formula  symmetry  system  method  result  expt.
orthorhombic CoB  Cmcm  -  SevenNet-l3i5 (machine-learned potential)  volume 8 Å³ per atom  CoB (Pnma): volume = 7.86 Å³/atom (diffraction)
ZrTa2Al4  I4/mmm  (101) surface, 8.4 Å film  hybrid DFT (HSE06)  computed band gap 0.0 eV  -